Calculated properties

Task: estimate the r2SCAN+rVV10 result for Rb2NiBr4Cl2 in I4/mmm, tetragonal.
Answer: density of states N(E) averaged over approximately EF ± 0.2 eV 0.133 states/eV per atom

Task: estimate the HSE result for a (11-20) slab of Ti3VC2P2 in P3m1, trigonal (6.2 Å slab).
Answer: density of states N(E) averaged over approximately EF ± 0.2 eV 0.299 states/eV per atom

Task: estimate the r²SCAN result for a (0 1 0) slab of CrCo5 in Amm2, orthorhombic (3.7 Å slab).
Answer: density of states N(E) averaged over approximately EF ± 0.2 eV 1.078 states/eV per atom, spin polarisation of the electronic states near the Fermi level -38.50 % and maximum atom-resolved spin moment 2.115 Bohr magnetons

Q: What does r²SCAN give for a (0 0 1) slab of Zr2CuSi4 in Cmcm, orthorhombic (3.7 Å slab)?
A: The density of states N(E) averaged over approximately EF ± 0.2 eV is 0.475 states/eV per atom.

Q: What does HISS give for the (010) surface of Ti2NbMo3 in Amm2 (4.4 Å film) (remark: doubtful)?
A: The density of states N(E) averaged over approximately EF ± 0.2 eV is 1.019 states/eV per atom.

Q: What does HSE give for a sheet of Na2TcI6 in R-3 (2 layers)?
A: The density of states N(E) averaged over approximately EF ± 0.2 eV is 0.587 states/eV per atom.

Q: What does HSE give for a (110) slab of AuCu2Zn (~9 Å thick ({101} of the parent tetragonal lattice), outermost Au replaced by Hg) (remark: doubtful)?
A: The density of states N(E) averaged over approximately EF ± 0.2 eV is 0.233 states/eV per atom.

Task: estimate the HSE result for UCu2Si2 in I4/mmm, tetragonal.
Answer: density of states N(E) averaged over approximately EF ± 0.2 eV 0.330 states/eV per atom, spin polarisation of the electronic states near the Fermi level 55.09 % and maximum atom-resolved spin moment 2.383 Bohr magnetons
In experiments on UCu2Si2 (I4/mmm), the ordered moment is 2 μB (for U, neutron powder diffraction).

Task: estimate the r2SCAN+D3(BJ) result for a two-dimensional crystal of 2H-tantalum disulfide (4-layer stack) (remark: doubtful: the average over energy may be far from the value at the Fermi level itself, and can even change the other way).
Answer: density of states N(E) averaged over approximately EF ± 0.2 eV 0.757 states/eV per atom

Task: estimate the vdW-DF2 result for a (1 0 0) slab of Sc4AsSe3 in I4/mmm, tetragonal (5.4 Å slab) (remark: doubtful).
Answer: density of states N(E) averaged over approximately EF ± 0.2 eV 0.633 states/eV per atom

Q: What does HSE give for ZrNbCAs in P-3m1, trigonal?
A: The density of states N(E) averaged over approximately EF ± 0.2 eV is 0.170 states/eV per atom.

Task: estimate the r2SCAN+rVV10 result for a (11-20) slab of AuCrTe2 in R-3m, rhombohedral (5.9 Å slab).
Answer: density of states N(E) averaged over approximately EF ± 0.2 eV 0.290 states/eV per atom, spin polarisation of the electronic states near the Fermi level 91.62 % and maximum atom-resolved spin moment 3.580 Bohr magnetons